Calculated properties

compound; space group; system; experimental value; theory; remark; theoretical band gap [eV]
CdHgS2Se2Sn; C2; -; -; HSE06@PBE; -; 1.6
intermetallic FeCo4; C2/m; +3% uniaxial strain along [100], other dimensions held; -; optB88-vdW; -; 0.0
titania; P3_221; +1.5% biaxial strain in the (0001) plane; unstrained TiO2 (anatase, I41/amd): band gap 3.2 eV; GFN1-xTB (tight binding); -; 3.1
lithium tetrabromogallate; Cmmm; on the lattice of LiAlBr4; -; LDA; -; 1.1
ordered MnPS1.5Se1.5; Cm; -; -; PBE0; doubtful: the step to a band edge, which was taken from another method's bands, may not hold here; 3.0
Cu2MgO4Si; P-3m1; at 6 GPa; -; GGA-PBE; -; 0.0
ordered GaP0.5As0.5; P3m1; -; GaP0.5As0.5 (alloy, F-43m): band gap 2.0 eV (300 K); B3PW91; -; 1.8
IrSi; F-43m; -; -; r²SCAN; -; 0.0
ordered In0.5Ga0.5As0.5Sb0.5; Cm; -; -; TASK; -; 0.0
Y2ScInN4; P2/m; -2.4% biaxial strain in the (001) plane; -; HSE06; -; 1.7
platinum(IV) selenide; -; sheet, +4% uniaxial strain in its plane, at right angles to a shortest lattice vector; -; HSE06@PBE; -; 1.7
ordered Zr0.5Ti0.5S2; P2_1; -; -; GGA-PBE; -; 0.4
AlP; P-6m2; -; AlP (F-43m): band gap 2.45 eV (300 K, indirect); MS2; -; 0.0
Au2I3 (gold iodide); R-3c; at 8 GPa; -; LDA; -; 0.0
ordered Hf0.25Zr0.75Se2; Amm2; -; -; GGA-PBEsol; -; 0.3
monoclinic yttrium orthoniobate; -; -; optical gap 4.4 eV (luminescence excitation spectrum); HSE06@PBE; -; 5.6